SG4 run on Zn5AuY2 (space group P2_1/m), Sn_Zn defect (6-fold site), sublattice concentration 1/20 (remark: doubtful: it includes the strain energy of another functional's geometry) finished: substitution energy = -0.32 eV
PBEsol+D3(BJ) run on SnKSb (space group P6_3mc), Sb_i^0 defect, 24-atom simulation cell (remark: doubtful) finished: net spin moment of the cell = 0.473 μB, largest spin moment on one atom = 0.076 μB
DFT-PBEsol run on Ga2CuSc2 (space group P4/mbm), Sc_Ga^0 defect, relative to the pure elements, supercell of 30 atoms finished: formation energy = 1.75 eV
DFT-PBEsol run on barium iridate (BaIrO3) (space group P6_3mc) finished: density of states within about 0.2 eV of the Fermi level = 0.516 states/eV per atom
MS1 run on CaPd2P2 (space group P2/m), neutral B interstitial, 30-atom cell, from the pure elements (remark: doubtful: it includes the strain energy of another functional's geometry) finished: formation energy = 2.12 eV
hybrid DFT (HSE06) run on CoNiCuAl3 (space group P4mm) finished: net magnetic moment = 0.15 μB per atom
MS-B86bl run on MoW2Nb (space group Fm-3m), Ta_Nb defect, dopant: Ta, 12.5% finished: density of states within about 0.4 eV of the Fermi level = 0.464 states/eV per atom
HISS run on copper(II) tetracyanoborate (CuB2C8N8), sheet finished: ionization potential = 11.41 eV
DFT (r2SCAN) run on SnAl2ZnN4 (space group Pm), Li_i^0 defect, 32-atom simulation cell finished: largest shift of a host atom = 0.233 Å
HISS run on GaIn3Se3S, sheet finished: calculated widest gap near the Fermi level = 2.698 eV, calculated gap between filled and empty levels = 2.698 eV
hybrid DFT (HSE06) run on BiMnS2Cl (space group Pnma), (010) surface plane, film thickness 5.7 Å (remark: not the ground state) finished: electron affinity = 4.17 eV
DFT (r2SCAN) run on Sr2SbBr, (001) film, about 10 Å thick ({100} on the underlying cubic axes) finished: ionization potential = 3.95 eV
r2SCAN+rVV10 run on AlPd2 (space group Pnma) finished: density of states within about 0.4 eV of the Fermi level = 0.352 states/eV per atom
hybrid DFT (HSE06) run on CuTa5 (space group P-1) finished: calculated band gap = 0.00 eV
DFT (r2SCAN) run on CaAg2Cu9 (space group C2/m), neutral Cu vacancy (site 3 of 3), 36-atom cell finished: mean outward shift of the defect site's first shell of neighbours = -0.034 Å, largest shift of a host atom = 0.137 Å
rev-vdW-DF2 run on VMoSe4 (space group Pm), sheet, thickness 1 layer finished: density of states within about 0.2 eV of the Fermi level = 0.664 states/eV per atom
GW (G0W0@r2SCAN) run on magnesium metagermanate ilmenite, (10-11) surface plane, film thickness 8.2 Å finished: calculated band gap = 5.49 eV [expt.: bulk MgGeO3 (Pbca): optical gap = 5.68 eV (polycrystal, 295 K, diffuse reflectance)]
hybrid DFT (HSE06) run on WSi, (101) film, thickness ≈ 11 Å, Ge substituted for the outermost Si finished: work function = 4.59 eV
BEEF-vdW run on Ba2Ga3Al4Ge (space group P-4m2), neutral Ga interstitial, 40-atom cell, from the pure elements (remark: doubtful: it includes the strain energy of another functional's geometry) finished: formation energy = 2.44 eV
hybrid DFT (HSE06) run on thallium(I) bromide (TlBr) (space group P6_3/mmc) finished: lattice constant a = 4.632 Å, lattice constant c = 8.272 Å, density = 6.144 g/cm³, mean distance to the nearest neighbour = 3.380 Å, shortest distance between two atoms = 3.380 Å [expt.: TlBr (Pm-3m): density = 7.5 g/cm³ (298 K)]
DFT-PBEsol run on MoVSiGe3 (space group Cm) finished: bulk modulus = 173 GPa
DFT (LDA) run on molybdenum(VI) dichloride dioxide (MoO2Cl2) (space group Pmc2_1), sheet, thickness 1 layer finished: calculated smallest direct gap = 2.204 eV
hybrid DFT (HSE06) run on Pt3Ti3GeSi2 (space group Imm2), Ta_Ti defect (site 1 of 2), sublattice concentration 1/12 finished: calculated widest gap near the Fermi level = 1.548 eV, calculated gap between filled and empty levels = 0.000 eV
DFT-PBEsol run on Cu2Rh3Y (space group P6/mmm), Hf_Y defect, sublattice concentration 1/6 (remark: doubtful: the cell's symmetry or starting geometry may have kept it from a lower structure) finished: substitution energy = 1.33 eV